Simulation summary

boron subphosphide (space group R-3m), at 3 GPa
functional: PBE
lowest optical phonon at the zone centre (negative if imaginary): 328.8 cm⁻¹

BaHfV2O7 (space group Imma)
functional: PET-OMat-S (machine-learned potential)
lowest optical phonon at the zone centre (negative if imaginary): -244.8 cm⁻¹

CrSi2 (space group P6422)
functional: PBE
lowest optical phonon at the zone centre (negative if imaginary): 202.4 cm⁻¹

Si2N2O (space group Cmc21), +2.4% biaxial strain in the (010) plane, other dimensions held
functional: PBEsol
lowest optical phonon at the zone centre (negative if imaginary): 171.6 cm⁻¹
mean electronic relative permittivity: 3.402
long-wavelength refractive index (mean over directions): 1.844
observed: unstrained Si2N2O (Cmc21): refractive index = 1.74 (at 589 nm, least principal value)